DFT results

monoclinic HfTiSi2 (P2_1/m, no. 11) by PBEsol+D3(BJ) → N(EF) 0.229 states/eV per atom
SrHgPBr (Pmm2) by revPBE+D3(BJ) → shear sound speed (polycrystalline) 1.337 km/s, Debye temperature derived from elastic moduli 146.0 K
L12 NbRu3 (Pm-3m, no. 221) by PBE → heat of formation -0.14 eV/atom
monoclinic PtAgCu2 (P2/m, no. 10) by LAK → density of states within about 0.2 eV of the Fermi energy 0.299 states/eV per atom, mean carrier speed at the Fermi energy 8.226 10⁵ m/s
zinc-blende indium nitride, -3% biaxial strain in the (001) plane by PBE+D3(BJ) → atomic volume 15.6 Å3/atom; vs expt.: unstrained InN (P63mc): volume = 15.39 Å³/atom (diffraction)
zinc-blende cadmium selenide (F-43m, no. 216) by PBE+D3(BJ) → isotropic shear modulus μ (Hill approximation) 13.66 GPa, Young's modulus (Voigt–Reuss–Hill average) 37.57 GPa, elastic constant C11 60.27 GPa, elastic constant C12 45.47 GPa, elastic constant C44 20.56 GPa; vs expt.: CdSe (F-43m): Young's modulus = 53 GPa (film, on GaSb (211)B substrate, nanoindentation); CdSe (P63mc): shear modulus = 15.3 GPa
hexagonal GST (P-3m1, no. 164), -0.8% biaxial strain in the (0001) plane by rVV10 (remark: without LO-TO splitting) → maximum zone-center phonon frequency (no LO-TO splitting) 161 cm^-1; vs expt.: unstrained Ge2Sb2Te5 (alloy, P-3m1): highest zone-centre phonon = 173.4 cm⁻¹ (Raman scattering at 633 nm)
monoclinic In2GaAlO6 (Cm, no. 8), +2.4% uniaxial strain along [100] by HSE06@PBE → calculated direct band gap 2.992 eV
rhombohedral AgAu3O2 (R-3m, no. 166) by PBE0 → calculated bandgap 2.54 eV
hexagonal SmNi3Si2 (P6/mmm, no. 191) by PBE → heat of formation -0.67 eV/atom
orthorhombic Cs2FeAsI (Ima2, no. 46) by LDA → ρ_calc 5.052 g/cm^3, mean nearest-neighbour distance 2.814 Å, a 6.142 Å, lattice parameter b 14.22 Å, c 7.882 Å, average of the 2 shortest interatomic distances from the Fe site 2.279 Å
InCrBr3 (P21/c), -0.5% biaxial strain in the (001) plane by rev-vdW-DF2 (remark: doubtful: the gap is so narrow that the bands may be inverted) → hole conductivity effective mass (directional harmonic mean) 1.505 m_e
rhombohedral Cd6P3As (R-3m, no. 166) by PBEsol → a 8.824 Å, c 10.49 Å, ρ_calc 5.932 g/cm^3, mean nearest-neighbour distance 2.655 Å
tetragonal lutetium nickel borocarbide (I4/mmm, no. 139), +2.4% biaxial strain in the (110) plane by optB88-vdW → density of states within about 0.2 eV of the Fermi energy 0.503 states/eV per atom, energy difference ΔE with respect to the unstrained lattice 14.77 meV per atom, average in-plane stress (σxx + σyy)/2 (tensile > 0) 9.387 GPa
trigonal Au2In6Sn (P-3m1, no. 164), P3m1 order with 17% unlike pairs by PET-MAD-S 1.6 (machine-learned potential) → total energy with respect to the P-3m1 configuration with 33% unlike-atom pairs -3.648 meV per atom
trigonal Ti2TaW3 (P3m1, no. 156), +1.6% biaxial strain in the (0001) plane, other dimensions held by TPSS → density of states within about 0.2 eV of the Fermi energy 1.094 states/eV per atom
rhombohedral InGaSe3 (R-3, no. 148) by PBE+D3(BJ) → heat of formation -0.45 eV/atom
monoclinic CoPdNi2Si8 (Cm, no. 8), +1.6% biaxial strain in the (010) plane by MACE-MPA-0 (machine-learned potential) → atomic volume 14.2 Å3/atom
monoclinic TiPtNi2Si4 (Pm, no. 6), +0.8% biaxial strain in the (001) plane by r2SCAN → density of states within about 0.2 eV of the Fermi energy 0.310 states/eV per atom
monoclinic ruthenium tetroxide (C2/c, no. 15) by PET-OMat-S+D3(BJ) (machine-learned potential) → atomic volume 15.7 Å3/atom
orthorhombic MoWO5 (Amm2, no. 38) by SevenNet-0 (machine-learned potential) → isotropic shear modulus μ (Hill approximation) 50.76 GPa, Young's modulus (Voigt–Reuss–Hill average) 137.9 GPa
trigonal AlBN2 (P3m1, no. 156) by PBEsol (remark: doubtful) → CBM effective mass 0.62 m_e
monoclinic YInGa2Al2P6 (Cm, no. 8), -2.4% biaxial strain in the (010) plane by PBEsol → a 14.55 Å, lattice parameter b 4.056 Å, c 9.329 Å, ρ_calc 3.672 g/cm^3, mean nearest-neighbour distance 2.368 Å, minimum distance from Al to its nearest neighbors 2.308 Å
NASICON-type RbSn2P3O12, +1.6% uniaxial strain along [0001] by r2SCAN → calculated direct band gap 4.456 eV